Formula	Symmetry	System	Functional	Remark	Top optical phonon [cm-1]	measured
NaIBr2	P63/mmc	-	HISS	without LO-TO splitting	215	-
V3Ti	Fm-3m	-	PET-MAD-S 1.6 (machine-learned potential)	without LO-TO splitting	252	-
PtK2Se2	Cmc21	-	SevenNet-0 (machine-learned potential)	without LO-TO splitting	201	-
CdMg2BN3	P63/mmc	-	r2SCAN	without LO-TO splitting	1793	-
SiGe	P3m1	(0001) in-plane biaxial strain of +1.5%	GFN1-xTB (tight binding)	without LO-TO splitting	327	Si0.5Ge0.5 (diamond-type random alloy, Fd-3m): highest zone-centre phonon 490 cm⁻¹ (film, 300 K, Raman scattering)
CuAg2SiSSe3	Cm	-	PET-OMat-S (machine-learned potential)	without LO-TO splitting	445	-
Ga3AlP2As2	P3m1	external pressure of 4 GPa	GFN1-xTB (tight binding)	without LO-TO splitting	412	-
Al4Pt5Hf	P4/mmm	-	SevenNet-0 (machine-learned potential)	without LO-TO splitting	308	-
F	Fmmm	external pressure of 2 GPa	vdW-DF3-opt2	without LO-TO splitting	945	-
Pt3Co	Pm-3m	under +2.4% shear between [110] and [001]	PET-OMat-S (machine-learned potential)	without LO-TO splitting	192	-
W2Ti2S7Se	P3m1	+3% biaxial strain in the (0001) plane	rVV10	without LO-TO splitting	390	-
Cu3Ru5	P-6m2	-	PBEsol	without LO-TO splitting	273	-